DFT results

According to r2SCAN+U, Mn2VO4 [Pna2_1] has a volume of 12.1 Å³ per atom.
According to PBE, Ti2ON [I41/amd] has a volume of 9.8 Å³ per atom.
In experiments on PrPdSb2 (P4/nmm), the volume is 24.59 Å³/atom (diffraction). At the r2SCAN+rVV10 level, PrPdSb2 [P4/nmm] shows a volume of 25.0 Å³ per atom.
When Gd2Mo2C3 (C2/m) is measured, the volume is 15.07 Å³/atom (293 K, diffraction). At the PBE level, Gd2Mo2C3 [C2/m] shows a volume of 15.2 Å³ per atom.
According to r²SCAN, Nb5Ir3 [P63/mcm] has a volume of 17.2 Å³ per atom.
According to r2SCAN+rVV10, CsCrP [P21/m] has a volume of 35.7 Å³ per atom.
According to PBE, cubic MoC [Fm-3m] has a volume of 10.4 Å³ per atom.
According to r²SCAN, Sr6Ni2Sn [Immm] has a volume of 34.6 Å³ per atom.
According to r²SCAN, UNiP [P63/mmc] has a volume of 17.2 Å³ per atom.
At the r²SCAN level, Th2Ta2Fe15 [R-3m] shows a volume of 14.7 Å³ per atom.
At the r2SCAN+rVV10 level, AgAu2I3 [Cmc2_1] shows a volume of 32.7 Å³ per atom.
As measured, FeS (P-62c) has a volume of 15.08 Å³/atom (294 K, diffraction). According to r²SCAN, FeS [P321] has a volume of 15.0 Å³ per atom.
Experiment gives CaMgSn (Pnma) a volume of 26.68 Å³/atom (diffraction). According to r²SCAN, CaMgSn [Pnma] has a volume of 26.9 Å³ per atom.
At the r²SCAN level, Cu2BeSiTe4 [I-4] shows a volume of 25.0 Å³ per atom.
According to r²SCAN, Sm2Pt2Ag [P4/mbm] has a volume of 22.5 Å³ per atom.
At the PBEsol level, Rh2RuO6 [P4_2/mnm] shows a volume of 10.3 Å³ per atom.